Simulation summary

Q: What does SOGGA give for ZrAu2Al in P63/mmc (-2.4% biaxial strain in the (0001) plane)?
A: The V/N is 17.5 Å3/atom.

Q: What does SevenNet-l3i5 (machine-learned potential) give for Y₂C₃N₆ in No. 12 ([010] axis strained uniaxially by +1%)?
A: The V/N is 13.2 Å3/atom.

Q: What does GGA-PBEsol give for SnIn₄Se₈ in No. 160?
A: The V/N is 26.7 Å3/atom.

Q: What does MACE-MPA-0 (machine-learned potential) give for HfGaS2 in R-3m?
A: The V/N is 26.0 Å3/atom.

Task: estimate the PET-OMat-S (machine-learned potential) result for Ag₂Ti₃ in No. 139.
Answer: V/N 17.2 Å3/atom

Q: What does r2SCAN+SOC give for BaAg2ZnSi in Imm2?
A: The V/N is 22.6 Å3/atom.

Q: What does GGA-PBEsol give for Pd₂P in No. 36?
A: The V/N is 14.2 Å3/atom.

Task: estimate the GFN1-xTB (tight binding) result for ordered Ge₀.₅Si₀.₅C in No. 160 (at 1.5 gigapascals).
Answer: V/N 12.5 Å3/atom

Task: estimate the HSE06+D3 result for MoSe₂ in No. 187 (at 0.5 gigapascals).
Answer: V/N 21.6 Å3/atom

Task: estimate the rVV10 result for C₁₅H₃₀InN₃O₃S₃ in No. 2 (remark: doubtful: the cell isn't fully relaxed).
Answer: V/N 9.8 Å3/atom

Q: What does CHGNet 0.3.0 (machine-learned potential) give for SnMnSr in No. 129 (at 2 gigapascals)?
A: The V/N is 26.6 Å3/atom.
Experimentally, SnMnSr (P4/nmm) at ambient pressure has a volume of 27.89 Å³/atom (diffraction).

Task: estimate the GGA-PBEsol result for Hf2Ir2Co2InGa in P-4m2 (-1% biaxial strain in the (001) plane).
Answer: V/N 15.1 Å3/atom

Task: estimate the BLYP result for Al₂ZnTa in No. 123.
Answer: V/N 16.2 Å3/atom

Task: estimate the GGA-PBEsol result for Ir7Al3 in C2/m (+1% biaxial strain in the (010) plane).
Answer: V/N 14.0 Å3/atom

Task: estimate the MACE-MPA-0 (machine-learned potential) result for FePt6Pd in I4/mmm.
Answer: V/N 15.3 Å3/atom

Q: What does GGA-PBEsol give for CrIr2Rh in P4/mmm?
A: The V/N is 13.3 Å3/atom.

Q: What does GGA-PBEsol give for BaRu2AsP in I4mm?
A: The V/N is 20.0 Å3/atom.

Task: estimate the r²SCAN result for Cu₃As₂O₈ in No. 2 ([100] axis strained uniaxially by -2.25%) (remark: not the ground state).
Answer: V/N 11.8 Å3/atom
In the lab, unstrained Cu3As2O8 (P21/c) shows a volume of 11.85 Å³/atom (diffraction).

Task: estimate the GGA-PBEsol result for CrLaN₂ in No. 152.
Answer: V/N 14.0 Å3/atom

Task: estimate the r²SCAN result for AuAgPt₃ in No. 1.
Answer: V/N 16.0 Å3/atom

Task: estimate the r2SCAN+D3(BJ) result for CAtN in No. 160.
Answer: V/N 27.1 Å3/atom

Task: estimate the r²SCAN result for Ca7In3O2 in Cmmm.
Answer: V/N 23.7 Å3/atom

Task: estimate the GGA-PBEsol result for CoIrScGe in No. 216 (at 20 gigapascals).
Answer: V/N 12.8 Å3/atom

Q: What does r2SCAN+rVV10 give for SnZn₃Co₄ in No. 139?
A: The V/N is 12.1 Å3/atom.